First-principles data

When INbP (space group P-6m2) is calculated with LAK, the average DOS within approximately ±0.4 eV of the Fermi level is 0.550 states/eV per atom.
We ran r2SCAN meta-GGA on CSi2O6 (space group C222) and found that its CBM effective mass is 0.53 m_e.
When 2H-aluminum nitride (+1.5% biaxial strain in the (0001) plane) is calculated with DFT (PBE), the strain energy is 6.349 meV atom⁻¹ and the average in-plane stress (tensile positive) is 6.332 GPa.
When wurtz-stannite Cu2MgSe4Si (-4.5% uniaxial strain along [100]) is calculated with revTPSS, the CBM effective mass is 0.15 m_e.
We ran MS2 on Mn2CO (space group P-6m2) (remark: doubtful) and found that its average DOS within approximately ±0.2 eV of the Fermi level is 0.151 states/eV per atom and its degree of spin polarisation around E_F is -18.87 %.
We ran MACE-MPA-0+D3(BJ) (machine-learned potential) on yttrium scandium nitride (Y3Sc4N7) (space group R-3m) (R-3m order with 43% unlike pairs) and found that its arithmetic mean of the Voigt and Reuss shear moduli is 150.5 GPa, its E_Hill is 358.6 GPa, its ΔE vs. R3m order is -3.499 meV atom⁻¹, its Poisson's ratio (Voigt–Reuss–Hill average) is 0.191, its aggregate compressional wave velocity V_P is 8.780 km/s and its polycrystalline transverse sound velocity is 5.425 km/s.
When tungsten niobium silicide (W2NbSi6) (space group C2/m) is calculated with PET-OMat-S (machine-learned potential), the average volume per atom is 14.0 Å^3/atom.
We ran DFT-LDA on wurtzite GeSi (space group P63mc) (+2.4% uniaxial strain along [11-20], other dimensions held) and found that its strain energy is 6.339 meV atom⁻¹ and its axial stress under uniaxial loading (tensile positive) is 4.023 GPa.
We ran DFT (PBE) on Mo2GeSi3 (space group Aem2) and found that its average volume per atom is 14.1 Å^3/atom.
When H2CdGeO4 (space group Pm) (+1% biaxial strain in the (001) plane) is calculated with DFT (PBEsol) (remark: doubtful), the smallest first-neighbour distance of cadmium is 2.215 angstrom.
We ran PBE+D3(BJ) on PtS2Se6W3 (space group P3m1) and found that its bulk modulus B is 53 GPa.
We ran DFT (PBE) on diantimony tetroxide (SbO2) (space group Fm-3m) and found that its average volume per atom is 12.6 Å^3/atom. Measurements on SbO2 (Pna21) find a volume of 12.81 Å³/atom (diffraction).
When Ge7Si (space group Cmm2) (-1% biaxial strain in the (001) plane) is calculated with GFN1-xTB (tight binding), the calculated bandgap energy is 0.00 eV.
We ran HSEsol on Bi3SbTe6 (space group R3m) and found that its calculated smallest direct gap is 0.386 eV.
When Ba2OS (space group P4/mmm) is calculated with r2SCAN+rVV10, the average volume per atom is 27.6 Å^3/atom.
When cobalt platinum silicide (Co2PtSi6) (space group Immm) is calculated with DFT-LDA, the average volume per atom is 13.4 Å^3/atom.
When indium gallium aluminum nitride (InGa2Al3N6) (space group P3m1) (-3% uniaxial strain along [0001]) is calculated with DFT (PBEsol), the average volume per atom is 11.4 Å^3/atom.
When cristobalite silica (space group P41212) is calculated with RPBE (remark: doubtful: it includes the strain energy of another functional's geometry), the heat of formation is -2.66 eV atom⁻¹. As measured, it has a formation enthalpy of -906.9 kJ/mol (α-cristobalite, 298 K).
We ran PBE+D3(BJ) on BiSc3SeTe5 (space group Cm) and found that its heat of formation is -0.90 eV atom⁻¹.
When a two-dimensional crystal of vanadium(III) oxychloride (VOCl) (+2% biaxial strain in its plane) is calculated with HSE06 hybrid DFT, the magnetic moment per atom is 0.67 μB/atom.
When indium gallium aluminum phosphide (InGa2AlP4) (space group P-4m2) (+1.5% uniaxial strain along [001]) is calculated with HSE06@PBE, the calculated smallest direct gap is 2.202 eV.
When a two-dimensional crystal of lead(II) oxide (PbO) (+2% uniaxial strain along a shortest lattice vector, other dimensions held) is calculated with rev-vdW-DF2, the strain energy is 2.329 meV atom⁻¹ and the uniaxial stress as force per unit width (positive for tension) is 1.051 N/m.
We ran DFT-LDA on Hf2Au (space group I4/mmm) and found that its heat of formation is -0.46 eV atom⁻¹.
We ran LDA (VWN) on MoSSe (space group P-6m2) and found that its calculated smallest direct gap is 0.897 eV.